Simulation summary

- MgSnN2 (P3m1, no. 156), pressure: 12 GPa: DFT-PBE (remark: doubtful: the gap is so narrow that the bands may be crossed or inverted) theoretical Eg (direct) 0.028 eV [lab value: MgSnN2 (alloy, Fm-3m) at ambient pressure: band gap 2.3 eV]
- KGe3P3 (Pmc2_1, no. 26), ε_biax = -1.2% in the (001) plane: DFT (LDA) maximum first-shell bond length around germanium 2.502 angstrom, strain perpendicular to the (001) plane 0.721 %
- Mo3Ir3Ge2Si (P-6, no. 174): PET-OMat-S (machine-learned potential) enthalpy of formation -0.20 eV atom⁻¹
- Rb12IClBr10 (C2/m, no. 12), pressure: 4.5 GPa: HSE06@PBE theoretical Eg (direct) 5.433 eV
- W3ReS4Se4 (P3m1, no. 156), pressure: 4 GPa: PBE+D3(BJ) a-axis lattice constant 3.162 angstrom, unit-cell edge length c 24.05 angstrom, density 9.427 g/cc, average nearest-neighbor distance ⟨dNN⟩ 2.444 angstrom
- AgV2Sb3 (P-4m2, no. 115): DFT-PBEsol enthalpy of formation 0.04 eV atom⁻¹
- Cs4SnS4 (P-43m, no. 215), -0.75% [110] uniaxial strain: DFT-PBE strain energy Es 0.108 meV/atom, tension-positive uniaxial stress -0.091 GPa
- CrGe2Se3 (Immm, no. 71): SevenNet-l3i5 (machine-learned potential) enthalpy of formation -0.21 eV atom⁻¹